First-principles data

crystal	space group	system	method	result	expt.
Hf2MoN	Immm, #71	-	rVV10	electronic density of states near the Fermi level (within about 0.2 eV) 0.664 states/eV per atom; average Fermi velocity 2.956 10⁵ m/s	-
PbSi3Ge4	R3m, #160	(0001) biaxial strain, ε = -0.75%	HSE06	electronic density of states near the Fermi level (within about 0.2 eV) 0.087 states/eV per atom; E_strain 1.223 meV per atom; average in-plane normal stress (+ tensile, − compressive) -1.117 GPa	-
hcp nickel	P6_3/mmc, #194	shear strain of +1.5% between the [1-100] and [11-20] directions	HSE12	electronic density of states near the Fermi level (within about 0.2 eV) 0.275 states/eV per atom; near-E_F spin polarization -19.18 %; largest local spin magnetic moment μ_spin 1.004 Bohr magnetons; E_strain 0.475 meV per atom; shearing stress 0.627 GPa	unstrained Ni (fcc, Fm-3m): ordered moment = 0.6 μB (for Ni, 0 K, neutron diffraction)
LaMnSi	P4/nmm, #129	-	LDA	electronic density of states near the Fermi level (within about 0.2 eV) 0.908 states/eV per atom; near-E_F spin polarization -56.29 %; largest local spin magnetic moment μ_spin 1.648 Bohr magnetons	ordered moment = 3.27 μB (for Mn, at 1.4 K, by neutron diffraction, on a polycrystal)